Calculated properties

crystal	symmetry	case	method	remark	result	expt.
Cd5HgZn2Se8	P3m1, no. 156	-	Stillinger-Weber (force field)	-	elastic constant C44 24.02 GPa	-
WMo2VS8	Imm2, no. 44	-3.6% biaxial strain in the (010) plane	r²SCAN	-	computed band gap 0.00 eV	-
calcium	P63/mmc, no. 194	-	DFT-LDA	-	volume 38.1 Å³ per atom	Ca (Fm-3m): volume 43.34 Å³/atom (diffraction)
In3PAs2	I-4m2, no. 119	-	PET-OMAD-S (machine-learned potential)	-	bulk modulus 56 GPa	-
boron antimonide	P63/mmc, no. 194	-	DFT-LDA	-	formation energy 0.89 eV per atom	-
Cu2FeSe3	P-6m2, no. 187	-	r²SCAN	not the ground state; doubtful: it includes the strain energy of another functional's geometry	formation energy -0.11 eV per atom	-
BiAl3O6	R3, no. 146	-	PBE0	-	computed smallest direct gap 4.707 eV	-
ScZr2C3	I4/mmm	+3% biaxial strain in the (110) plane	BLYP	-	volume 14.1 Å³ per atom	-
ZrSiO4	P2/c	-	PET-MAD-S 1.6 (machine-learned potential)	-	lowest optical phonon at the zone centre (negative if imaginary) 46.88 cm⁻¹	-
Al4N3P	Pm	+0.5% biaxial strain in the (001) plane	PET-MAD-S 1.6 (machine-learned potential)	-	energy relative to the unstrained cell 0.570 meV/atom; mean in-plane stress, positive in tension 1.462 GPa	-
Ge2STe	Pm, no. 6	+2% biaxial strain in the (001) plane, other dimensions held	GGA-PBEsol	-	mean distance to the nearest neighbour 2.567 Å; shortest distance from Ge to its first shell of neighbours 2.427 Å; longest distance from Ge to its first shell of neighbours 2.553 Å	-
RuPb2	P42/mnm, no. 136	-	revTPSS	-	computed band gap 0.00 eV	-
ZnMn2Te4	Fd-3m, no. 227	-	rev-vdW-DF2	-	magnetic moment 1.11 μB per atom	-
W2MoSi6	C222, no. 21	+2.4% biaxial strain in the (001) plane	HSE	-	computed band gap 0.32 eV	-
CoCuGe2	Pmn21, no. 31	-0.5% biaxial strain in the (100) plane	GGA-PBEsol	-	longest distance from Ge to its first shell of neighbours 2.840 Å; strain normal to the (100) plane 0.675 %	-
Sn2ZrTe3S2Se	P3m1, no. 156	-	DFT-LDA	doubtful: it includes the strain energy of another functional's geometry	formation energy -0.55 eV per atom	-